Computed values

Compound, Space group, System, Method, Remark, Result, measured
monoclinic S1 Se1 Sn1, C2/m, "2D sheet, layer count 1", PBEsol+D3, -, calculated bandgap 1.00 eV, "S1 Se1 Sn1 (alloy, P-3m1): band gap 1.59 eV (nanostructure, diffuse reflectance)"
ScAl2In3N6, C2/m, "(010) surface, 14.1 Å film", vdW-DF2, doubtful: it includes the strain energy of another functional's geometry, γ_surf 1.56 J/m², -
orthorhombic ordered Zr0.5Ti0.5O2(100) surface, Pmn21, d_slab = 5.8 Å, rigid-ion Morse (force field), -, γ_surf 0.63 J/m², -
MoReSe4, Cm, -, PBE+D3(BJ), -, a-axis length 12.93 angstrom; b lattice parameter 3.232 angstrom; unit-cell parameter c 5.686 angstrom; ρ 8.458 g/cm^3; avg. NN distance r_NN 2.513 angstrom; cell angle beta (conventional cell) 98.77 °, -
SiGe7, Cm, "neutral Ge vacancy (site 5 of 7), 32-atom cell", GFN1-xTB (tight binding), -, "near-Fermi-level density of states (DOS, window half-width ≈ 0.4 eV) 0.258 states/eV per atom", -
orthorhombic Cl6 Cs2 Ge1 Hg1, Amm2, "neutral interstitial Cu (Cu_{i}), 30-atom host supercell, chemical potentials taken from the elemental phases", r²SCAN, doubtful: it includes the strain energy of another functional's geometry, formation energy E_f 1.94 eV, -
orthorhombic Ba1 Ge1 Sc1 Si1(010) surface, Amm2, d_slab = 8.5 Å, PBE, -, avg. NN distance r_NN 2.753 angstrom; height difference between the highest and lowest nuclei in the film 6.928 angstrom; minimum interatomic distance 2.422 angstrom, -
tetragonal Cd2 Te3 Zn1, I-4m2, "Mn dopant on a Zn site (MnZn), 1/5 substitution", PBE0, -, calculated widest DOS gap near the Fermi level E_F 2.505 eV; calculated highest occupied to lowest unoccupied eigenvalue gap 2.505 eV; maximum site-projected spin moment 4.427 Bohr magnetons, -
orthorhombic Ge6 Nb1 Ta2(001) surface, C222, d_slab = 6.8 Å, r²SCAN, -, workfunction 4.42 eV, -
In3GaN4, R3m, "(11-20) surface, 6.9 Å film", PBEsol, -, IP 5.37 eV, -
trigonal Mo1 N2 Ti1, P-3m1, -, PBEsol, -, "near-Fermi-level density of states (DOS, window half-width ≈ 0.2 eV) 0.285 states/eV per atom; Fermi-surface average of v_F 3.640 10⁵ m/s", -
monoclinic Cu1 In1 S1 Se1, Cc, -, PBE, doubtful: the gap is so narrow that the bands may be crossed or inverted, calculated bandgap 0.03 eV, "Cu1 In1 S1 Se1 (I-42d): band gap 1.25 eV (powder, diffuse reflectance)"